Simulation summary

ordered Mg0.6Zn0.4O (R-3m) by MS0 => volume 9.5 Å³ per atom
Se (C2/m), at 2 GPa by rVV10 => volume 26.3 Å³ per atom; vs experiment: Se (P21/c) at ambient pressure: volume = 29.81 Å³/atom (299 K, diffraction)
AgNCO (Cmcm) by rVV10 => volume 15.3 Å³ per atom
SbPTeSe2 (Cm) by r2SCAN+D3(BJ) => volume 27.5 Å³ per atom
ZrTaV2Ge2 (P4mm) by r2SCAN meta-GGA => volume 15.9 Å³ per atom
In5GaAs6 (P31m) by PET-MAD-S 1.6 (machine-learned potential) => volume 27.4 Å³ per atom
Zr3SSe5 (P3m1), ε_biax = -1% in the (0001) plane by r2SCAN+D3(BJ) => volume 24.7 Å³ per atom
Sn4SiGe3 (Cm) by SevenNet-0+D3(BJ) (machine-learned potential) => volume 28.4 Å³ per atom
FrNS3 (R3m) by r2SCAN meta-GGA => volume 30.5 Å³ per atom
YIrRh2C (P4/mmm) by PET-OMat-S (machine-learned potential) => volume 14.7 Å³ per atom
Hg2ZnSSe2 (P3m1) by HISS => volume 25.6 Å³ per atom
Pb4CdSe5 (R-3m) by DFT (PBEsol) => volume 27.1 Å³ per atom
ordered Sc0.5In0.5N (R-3m), at p = 15 GPa by BLYP => volume 11.7 Å³ per atom
Hf3Te2 (I4/mmm), ε_[100] = +4.5%, uniaxial by HSE06+D3(BJ) => volume 23.1 Å³ per atom
TiNbN (P4/nmm) by r2SCAN+D3(BJ) => volume 12.6 Å³ per atom
PtSiS (Pca21) by AM05 => volume 16.1 Å³ per atom
Cs2CaMnBr6 (P-3m1) by r2SCAN+rVV10 => volume 33.9 Å³ per atom
YNbN2 (P63/mmc) by PET-OMat-S (machine-learned potential) => volume 12.3 Å³ per atom
Ti3Ni2Zn3 (P-62m) by r2SCAN+rVV10 => volume 14.1 Å³ per atom
CaLaRhPt (Amm2) by HSE06 hybrid DFT => volume 23.4 Å³ per atom
CsNaOsO4 (I-4), -0.5% biaxial strain in the (100) plane by r2SCAN meta-GGA => volume 23.2 Å³ per atom
BNbO4 (F-43m) by SOGGA11 => volume 18.3 Å³ per atom; vs experiment: BNbO4 (I41/amd): volume = 8.81 Å³/atom (diffraction)
ordered In0.4Ga0.2Al0.4As (R3m) by DFT (PBEsol) => volume 24.9 Å³ per atom
Hf3TaC2N2 (P4/mmm) by r2SCAN+SOC => volume 11.7 Å³ per atom
A15 Ta3Au (Pm-3n), +1% biaxial strain in the (001) plane by MACE-MPA-0 (machine-learned potential) => volume 17.6 Å³ per atom; vs experiment: unstrained Ta3Au (Pm-3n): volume = 17.78 Å³/atom (diffraction)
Ba2Sc2O5 (P4/mmm), at p = 6 GPa by DFT-LDA => volume 14.3 Å³ per atom
Sc3Br2ClI6 (Cm) by PET-OMat-S+D3(BJ) (machine-learned potential) => volume 40.8 Å³ per atom
Cd2MnS3 (P63mc) by DFT (PBEsol) (remark: not the ground state) => volume 23.5 Å³ per atom
SrAu2O2 (I41/amd) by SevenNet-l3i5 (machine-learned potential) => volume 17.9 Å³ per atom
ordered Cs0.25Rb0.25Li0.5I (Imm2), ε_biax = +2% in the (100) plane by r2SCAN meta-GGA => volume 42.7 Å³ per atom
KAlSeTe (I212121), +2.4% uniaxial strain along [010] by MACE-MPA-0 (machine-learned potential) => volume 33.4 Å³ per atom
Sr2CaMgO4 (I-4m2) by DFT (PBEsol) => volume 14.3 Å³ per atom